Calculated properties

Within PBE, tetragonal Ba2ZrSnO6 (barium zirconium tin oxide) (P4/mmm) (under 6 GPa pressure) is found to have a change in volume of -3.767 %.

Within PBE, trigonal WHf2SiO8 (P3m1) (under 8 GPa pressure) is found to have a density of states within about 0.4 eV of the Fermi level of 0.351 states/eV per atom.

orthorhombic ordered InP0.25As0.75 (Pmm2) was studied in PBE, where its lattice constant a equals 4.336 Å, its lattice constant b equals 8.685 Å, its lattice constant c equals 6.124 Å, its density equals 5.149 g/cm³, its mean distance to the nearest neighbour equals 2.634 Å and its shortest distance from P to its first shell of neighbours equals 2.596 Å.

Within r²SCAN, orthorhombic ordered Hf0.75Zr0.25O2 (Cmmm) (under 2.5 GPa pressure) is found to have a lattice constant a of 7.117 Å, a lattice constant b of 10.07 Å, a lattice constant c of 3.559 Å, a density of 9.830 g/cm³, a mean distance to the nearest neighbour of 2.174 Å and a shortest distance from Zr to its first shell of neighbours of 2.189 Å.

rhombohedral Al7As4Sb3 (R3m) (biaxially strained by +0.5% in the (0001) plane) was studied in PBE, where its hole mass (harmonic mean over directions) equals 0.240 m_e, its energy relative to the unstrained cell equals 0.507 meV/atom and its mean in-plane stress, positive in tension equals 0.634 GPa.

Experiment gives MgSnO3 (phase not stated) an optical gap of 3.38 eV (film, direct allowed, spray-deposited from 1:1 Mg:Sn solution, annealed at 500 C, Tauc plot). ilmenite-type MgSnO3 (R-3) was studied in PBE0@PBE, where its calculated band gap equals 5.32 eV.

Within PBE, monoclinic Au2CuSn3 intermetallic (C2/m) (biaxially strained by +1.5% in the (001) plane) is found to have a volume of 22.6 Å³ per atom.

Experimentally, In2Ge2O7 (C2/m) at ambient pressure has a band gap of 4.43 eV. Within HSE06@PBE, thortveitite-type In2Ge2O7 (C2/m) (at 3 GPa) is found to have a calculated band gap of 3.89 eV.

Within PBE, trigonal CrWN2 (chromium tungsten nitride) (P-3m1) (uniaxially strained by +1% along [0001]) (remark: doubtful) is found to have a density of states within about 0.2 eV of the Fermi level of 0.656 states/eV per atom, a mean Fermi velocity of 4.606 10⁵ m/s, an energy relative to the unstrained cell of 1.860 meV/atom and a uniaxial stress, positive in tension of 6.613 GPa.

MoW3 (Fm-3m) (-1% biaxial strain in the (001) plane) was studied in PBE (remark: doubtful: the k-mesh, or the interpolation on it, may be too coarse), where its density of states within about 0.2 eV of the Fermi level equals 0.505 states/eV per atom and its mean Fermi velocity equals 5.397 10⁵ m/s.

Within PET-OMat-S (machine-learned potential), rhombohedral Hf2Zr2C3N (R-3m) is found to have a shear modulus (Hill average) of 164.6 GPa, a Young's modulus (Hill average) of 398.8 GPa, an elastic constant C11 of 447.2 GPa, an elastic constant C12 of 117.9 GPa, an elastic constant C13 of 127.3 GPa and an elastic constant C33 of 433.4 GPa.

Experimentally, Cu (Fm-3m) has a volume of 11.81 Å³/atom (diffraction). Within PBE, Cu (Fm-3m) is found to have a volume of 11.9 Å³ per atom.

As measured, InAs (F-43m) has a volume of 27.79 Å³/atom (diffraction). Within PBEsol, wurtzite InAs (P63mc) is found to have a volume of 28.2 Å³ per atom.

Within PBE, rhombohedral Ta2Nb4Mn6Ni intermetallic (R-3m) is found to have a lattice constant a of 4.832 Å and a lattice constant c of 27.38 Å.

CdAl2Se4 (Fd-3m) was studied in r²SCAN, where its Poisson's ratio (Hill average) equals 0.322, its longitudinal speed of sound in a polycrystal equals 4.707 km/s, its transverse speed of sound in a polycrystal equals 2.412 km/s and its elastic Debye temperature equals 283.2 K.

orthorhombic Sc2GaN3 (scandium gallium nitride) (Immm) (uniaxially strained by +1.2% along [100]) was studied in PET-OMat-S (machine-learned potential), where its volume equals 11.1 Å³ per atom.